First-principles data

Q: What does rVV10 give for TiTe2 [P63mc] (+3% biaxial strain in the (0001) plane)?
A: The volume is 29.4 Å³/atom.
In the lab, unstrained TiTe2 (P-3m1) shows a volume of 26.76 Å³/atom (diffraction).

Q: What does GGA-PBEsol give for Sr2SbI [R-3m]?
A: The volume is 38.4 Å³/atom.